Simulation summary

We ran MACE-MPA-0 (machine-learned potential) on rock-salt ZrB [Fm-3m] and found that its volume is 14.9 Å³/atom. We ran GGA-PBEsol on rutile GeO2 (under biaxial strain of +1.5% in the (001) plane) and found that its volume is 9.6 Å³/atom. Experimentally, unstrained GeO2 (P42/mnm) has a volume of 9.26 Å³/atom (diffraction).